Computed values

LiNbO3-type ZnSnO<sub>3</sub> in R3c, No. 161, +1.5% uniaxial strain along [1-100] by r2SCAN → lattice parameter along the a axis 5.322 Å, c-axis lattice parameter 13.96 Å, density 6.822 g/cm3, nearest-neighbor distance averaged over all atoms 2.004 Å, shortest Sn–neighbor distance in the first coordination shell 2.038 Å, distance from tin to the furthest atom in its first coordination sphere 2.114 Å [measured: unstrained ZnSnO3 (R3c): a = 5.262, c = 14.003 Å (powder)]
ordered BCl<sub>0.5</sub>Br<sub>2.5</sub> in Pm, No. 6, at 2 GPa by HSE06+D3 → lattice parameter along the a axis 6.147 Å, length of lattice vector b 6.463 Å, c-axis lattice parameter 6.173 Å, density 3.562 g/cm3, nearest-neighbor distance averaged over all atoms 1.846 Å, shortest Cl–neighbor distance in the first coordination shell 1.724 Å